Calculated properties

PET-OMat-S (machine-learned potential) predicts that monoclinic AgCoLa2 (P21/m, No. 11) (remark: doubtful: it relaxed to a cell whose proportions differ from the given one's by over 8%) has a modulus of rigidity (Hill average) of 8.64 GPa, an E_VRH of 24.38 GPa, a νH of 0.411, a speed of sound (longitudinal, polycrystalline) of 2.824 km s⁻¹, an aggregate shear-wave velocity VS of 1.099 km s⁻¹ and a Debye temperature (elastic) of 125.5 K.
DFT-PBEsol gives trigonal Al2GaAs3 (P3m1, No. 156) (remark: without LO-TO splitting) a highest optical phonon frequency at Γ of 369 cm^-1.
DFT-r2SCAN gives trigonal In2AgAu (P3m1, No. 156) (at 3 GPa) a volume change of -5.937 %.
DFT-r2SCAN predicts that full-Heusler GaCo2Zr (Fm-3m, No. 225) (-1% biaxial strain in the (001) plane) has a magnetic moment per atom of 0.26 Bohr magnetons per atom.
SevenNet-0 (machine-learned potential) predicts that triclinic Al4NiTi (P-1, No. 2) has a modulus of rigidity (Hill average) of 25.72 GPa, an E_VRH of 71.25 GPa, a maximum phonon frequency at Γ (simulation cell) of 377.0 cm^-1, an energy relative to the ordered F222 structure of -105.9 meV atom⁻¹, a νH of 0.385 and a speed of sound (longitudinal, polycrystalline) of 5.929 km s⁻¹.
DFT-HSE06 predicts that hexagonal Zr4ZnC2Bi (P-6m2, No. 187) has a computed energy gap of 0.00 eV.
MS2 predicts that monoclinic C2H6Cd (P21/c, No. 14) (remark: doubtful) has a reciprocal of the direction-averaged inverse hole effective mass of 1.666 m_0.
DFT-r2SCAN predicts that SrC2-II has a modulus of rigidity (Hill average) of 16.07 GPa, an E_VRH of 43.41 GPa, a νH of 0.350, a speed of sound (longitudinal, polycrystalline) of 4.663 km s⁻¹ and an aggregate shear-wave velocity VS of 2.239 km s⁻¹.
rVV10 gives CBrAs (R3m) (-1.5% biaxial strain in the (0001) plane) a reciprocal of the direction-averaged inverse hole effective mass of 0.863 m_0, a strain-induced change in total energy of 0.935 meV atom⁻¹ and a mean biaxial stress (tension positive) of -0.368 GPa.
DFT-PBEsol gives rhombohedral CaBaPCl (R3m, No. 160) a softest optical mode frequency at q = 0 (negative if unstable) of 88.01 cm^-1, a direction-averaged optical dielectric constant of 5.900 and a static refractive index n(0) averaged over directions of 2.429.
DFT-PBEsol gives ScAuTe2 (R-3m) (on the lattice of ScInTe2) a second-order elastic constant C44 of -157.2 GPa.
DFT-r2SCAN predicts that rhombohedral TiMgBr6 (R-3, No. 148) has a Debye temperature (elastic) of 232.2 K.
HSE06+D3(BJ) gives rhombohedral NbS2 (R-3m, No. 166) (+4.5% uniaxial strain along [1-100], other dimensions held) a computed energy gap of 0.00 eV. Experiment gives unstrained NbS2 (2H, P63/mmc) a band gap of 0 eV (a metal, no gap).
rVV10 predicts that C14H24N2NiO15P4 (C2/c) (-1% biaxial strain in the (001) plane) has a computed energy gap of 2.09 eV.
rMS-RPBEl predicts that hexagonal Sn4C2TeSe (P-6m2, No. 187) (at 3 GPa) has a density of states within about 0.2 eV of the Fermi energy of 0.384 states/eV per atom.
DFT-r2SCAN predicts that tetragonal Cu4Al3 (I4/mmm, No. 139) (+1% uniaxial strain along [001]) has a volume per atom of 12.8 Å3/atom.
QSGW predicts that HfSiO4 (Cmmm) has a computed Eg^dir of 5.048 eV.
BEEF-vdW predicts that orthorhombic Sn2Si4C3Ge3 (Pmm2, No. 25) (+2% biaxial strain in the (010) plane, other dimensions held) has a density of states within about 0.4 eV of the Fermi energy of 0.032 states/eV per atom.
DFT-PBEsol gives monoclinic CdAu4Hf (C2/m, No. 12) an average of the 10 shortest interatomic distances from the Cd site of 2.911 Å.
r²SCAN+rVV10 gives NiPt3O8 (P-3m1) an average electron effective mass of 1.91 m_0.
DFT-PBEsol predicts that rhombohedral Cu2CoBa (R-3m, No. 166) has a density of states within about 0.2 eV of the Fermi energy of 1.041 states/eV per atom, a ⟨vF⟩ of 2.238 10⁵ m/s, a spin polarization ratio near the Fermi energy of -52.45 %, a modulus of rigidity (Hill average) of 24.80 GPa, an E_VRH of 65.83 GPa and a second-order elastic constant C11 of 153.2 GPa.
mBEEF gives cubic Ag3TeSe4 (Pm-3m, No. 221) (C2/m order with 50% unlike pairs) a density of states within about 0.4 eV of the Fermi energy of 0.453 states/eV per atom.
BEEF-vdW predicts that La2Mo2C3 (C2/m) has a volume per atom of 16.6 Å3/atom.
SevenNet-0 (machine-learned potential) predicts that trigonal ZnSr2H6 (P-3m1, No. 164) has a softest optical mode frequency at q = 0 (negative if unstable) of 104.5 cm^-1.
MACE-MPA-0 (machine-learned potential) predicts that orthorhombic Ag3PO4 (Pnma, No. 62) has a volume per atom of 14.8 Å3/atom. As measured, Ag3PO4 (P-43n) has a volume of 13.68 Å³/atom (diffraction).
vdW-DF3-opt2 gives tetragonal AgCrTi2 (P4/mmm, No. 123) a volume per atom of 15.3 Å3/atom.
DFT-PBEsol gives hexagonal Al2Ni4TiSc (P-6m2, No. 187) a softest optical mode frequency at q = 0 (negative if unstable) of 106.1 cm^-1.
DFT-HSE06 predicts that tetragonal Al2LuLaO6 (P4/mmm, No. 123) has a computed Eg^dir of 4.931 eV.
r²SCAN+D3(BJ)-ATM predicts that C8H7BrSe2 (P-1) has an average electron effective mass of 2.32 m_0.
AM05 predicts that orthorhombic Ni4RuPt3 (Pmm2, No. 25) has a magnetic moment per atom of 0.27 Bohr magnetons per atom.
rVV10 gives triclinic BiSb3P4O4 (P1, No. 1) a volume per atom of 22.6 Å3/atom.
DFT-r2SCAN predicts that rhombohedral Ge5SSe3Te (R3m, No. 160) (R3m order with 21% unlike pairs) has a D_calc of 5.276 g/cc, a nearest-neighbor distance averaged over all atoms of 2.642 Å, a unit-cell edge length a of 3.947 Å and a c of 106.3 Å.